compound; space group; case; experiment; functional; remark; result
In2S5; Cc; neutral S vacancy (site 3 of 5), 28-atom cell, In-rich; -; HSE06 hybrid DFT; doubtful: this method may have relaxed the cell to another structure than the given one; E_f 0.06 eV
BaAgBi; P-6m2; (11-20) surface plane, 9.7 Å film; -; vdW-DF2; -; density of states N(E) averaged over approximately EF ± 0.2 eV 0.157 states/eV per atom
Li₃AcAs₂; C2/m; -; -; HSE06 hybrid DFT; -; "density ρ 5.412 g/cm³; average nearest-neighbor distance 2.752 Å; mean nearest-neighbour (NN) distance of arsenic for a coordination number of 4 2.646 Å"
PtPd₅; P-6m2; (11-20) surface plane, 8.2 Å film; -; DFT (PBEsol); -; electron work function 4.98 eV
ZrPbO₄; I4₁md; (110) surface plane, 12.3 Å film; -; r2SCAN meta-GGA; -; surface energy σ 1.16 J m-2
GaAl₂N₃; I-4m2; -; GaAl2N3 (alloy, P63mc): band gap 4.87 eV (film, optical transmittance and reflectance); HISS; -; calculated bandgap energy 5.16 eV
SrMg₃Ag₂; P6/mmm; neutral strontium-site vacancy (V_{Sr}), 36-atom cell, from the pure elements; -; MACE-MPA-0 (machine-learned potential); -; E_f 2.36 eV
In₅AlP₄As₂; P-4m2; substitutional tin impurity at the indium site (Sn_{In}) (next to 4 As), 1 in 20; -; DFT (PBEsol); -; ΔE_sub 0.87 eV
SrSnS2; Pmn21; (110) surface, 11.7 Å film; -; HSE06 hybrid DFT; -; calculated bandgap energy 0.90 eV
MgPbSSe; P-6m2; substitutional tellurium impurity at the sulfur site (Te_{S}) (next to 6 Mg), 1 in 8; -; r2SCAN meta-GGA; -; "cell parameter a 3.998 Å; cell parameter along the c axis 13.97 Å; doped-site bond distance d_avg, averaged over the 6 nearest neighbours 2.900 Å; lattice volume change on a per-atom basis 2.603 %"
HgPF₆Br; P1; -; -; r²SCAN+D3(BJ); -; conduction-band effective mass 0.46 m_e
Sc₄C₂SbTe; P-6m2; neutral tellurium antisite on the scandium site (Te_{Sc}) (site 1 of 2), 32-atom cell, from the pure elements; -; HSE06 hybrid DFT; doubtful: it includes the strain energy of another functional's geometry; E_f 4.70 eV